Computed values

With r²SCAN, we obtain for rosiaite-type lead metaantimonate (remark: without LO-TO splitting) a top optical phonon of 659 cm-1. With SevenNet-0 (machine-learned potential), we obtain for Ca2TiRuO6 in Fm-3m (remark: without LO-TO splitting) a top optical phonon of 824 cm-1. With r²SCAN, we obtain for SnSi₂ in Imm2 (remark: without LO-TO splitting) a top optical phonon of 470 cm-1. Experiment gives Si0.5Ge0.5 (diamond-type random alloy, Fd-3m) a highest zone-centre phonon of 490 cm⁻¹ (film, 300 K, Raman scattering). With GGA-PBE, we obtain for zinc-blende SiGe in F-43m (+1% biaxial strain in the (001) plane) (remark: without LO-TO splitting) a top optical phonon of 393 cm-1. With PBE+D3(BJ), we obtain for B₄N₃P in P6̄m2 (remark: without LO-TO splitting) a top optical phonon of 1669 cm-1. With LDA, we obtain for CuSbCl₄ in C2/m (remark: without LO-TO splitting) a top optical phonon of 259 cm-1. Calculations on Ru₂PtNi in P2/m with GGA-PBE (remark: without LO-TO splitting) yield a top optical phonon of 237 cm-1. Calculations on AlBN₂ in R3m (+2% equibiaxial strain in (0001), other strain components zero) with PET-OMat-S (machine-learned potential) (remark: without LO-TO splitting) yield a top optical phonon of 982 cm-1. In experiments on ZnO (P63mc), the highest zone-centre phonon is 552 cm⁻¹ (the silent B1 mode, at 10 K, by inelastic neutron scattering, on a single crystal). With r²SCAN, we obtain for ZnO in F-43m (remark: doubtful; without LO-TO splitting) a top optical phonon of 399 cm-1. Calculations on CaGa₂P₂ in P6₃/mmc ((0001) in-plane biaxial strain of +1.6%) with GGA-PBE (remark: without LO-TO splitting) yield a top optical phonon of 305 cm-1. With PBE+D3(BJ), we obtain for HfTe₂ (hafnium ditelluride) in P3̄m1 (-4.5% uniaxial strain parallel to [11̄00]) (remark: without LO-TO splitting) a top optical phonon of 189 cm-1. Calculations on SnSi₂Ge₃ in P3m1 with LDA (remark: without LO-TO splitting) yield a top optical phonon of 394 cm-1. With MACE-MPA-0 (machine-learned potential), we obtain for ordered In₀.₂Ga₀.₈P in I4̄ (remark: without LO-TO splitting) a top optical phonon of 349 cm-1. With PET-MAD-S 1.6 (machine-learned potential), we obtain for TiMoN₂ in C2/m (remark: without LO-TO splitting) a top optical phonon of 555 cm-1. Calculations on GdAlO₃ (gadolinium aluminate) in P3m1 with PBE+D3(BJ) (remark: without LO-TO splitting) yield a top optical phonon of 732 cm-1. Calculations on SrEuTi2O6 in I-42m with MACE-MPA-0 (machine-learned potential) (remark: without LO-TO splitting) yield a top optical phonon of 753 cm-1. With GGA-PBEsol, we obtain for ordered ZnTe₀.₇₅Se₀.₂₅ in P4̄3m (remark: without LO-TO splitting) a top optical phonon of 190 cm-1. With PET-OMat-S (machine-learned potential), we obtain for CoNiCu2 in P4mm (remark: without LO-TO splitting) a top optical phonon of 277 cm-1. With GGA-PBE, we obtain for NbOs₂Al in Fm3̄m (remark: without LO-TO splitting) a top optical phonon of 302 cm-1. With SevenNet-l3i5 (machine-learned potential), we obtain for SnZnO₂ in P3m1 (remark: without LO-TO splitting) a top optical phonon of 515 cm-1. Experimentally, Si3N4 (P63/m) at ambient pressure has a highest zone-centre phonon of 1047 cm⁻¹ (Raman). Calculations on beta-silicon nitride in P6₃/m (pressurized to 5 GPa) with GFN1-xTB (tight binding) (remark: without LO-TO splitting) yield a top optical phonon of 882 cm-1. Calculations on ordered ZnS₀.₅Se₀.₅ in P4̄m2 ((110) in-plane biaxial strain of +2.4%) with GGA-PBE (remark: without LO-TO splitting) yield a top optical phonon of 266 cm-1. Calculations on NbW₄Ge₃Si₇ in Cm with PET-OMat-S (machine-learned potential) (remark: without LO-TO splitting) yield a top optical phonon of 386 cm-1. With GGA-PBE, we obtain for Al2SeS in Pmn21 (+1% uniaxial strain along [001]) (remark: without LO-TO splitting) a top optical phonon of 457 cm-1. As measured, Ge0.875Sn0.125 (alloy, diamond cubic, biaxially strained, Fd-3m) has a highest zone-centre phonon of 291.1 cm⁻¹ (film, 300 K, Raman spectroscopy). With SevenNet-l3i5 (machine-learned potential), we obtain for SnGe7 in Pmm2 (remark: without LO-TO splitting) a top optical phonon of 227 cm-1. With LDA, we obtain for TiWZn6 in P4/mmm (remark: without LO-TO splitting) a top optical phonon of 292 cm-1. Calculations on Al₃PAs₂ in P3m1 with GGA-PBEsol (remark: without LO-TO splitting) yield a top optical phonon of 426 cm-1. With PET-MAD-S 1.6 (machine-learned potential), we obtain for Pt₂Te₂SeS in Pm (remark: without LO-TO splitting) a top optical phonon of 276 cm-1. With Stillinger-Weber (force field), we obtain for ordered Cd₀.₅Zn₀.₅Te in P3m1 (remark: without LO-TO splitting) a top optical phonon of 265 cm-1. With GGA-PBEsol, we obtain for Cu₂In₂S₃Se in C2 (remark: without LO-TO splitting) a top optical phonon of 310 cm-1. Calculations on Ga₂Al₂P₃As in Pm ((100) in-plane biaxial strain of +3.6%) with GGA-PBEsol (remark: without LO-TO splitting) yield a top optical phonon of 401 cm-1. Experimentally, unstrained SiS2 (bulk chain structure of edge-sharing tetrahedra, Ibam) has a highest zone-centre phonon of 630 cm⁻¹ (Raman). With r²SCAN, we obtain for tetragonal silicon disulfide in I4̄2d (-1.5% uniaxial strain parallel to [100]) (remark: without LO-TO splitting) a top optical phonon of 547 cm-1.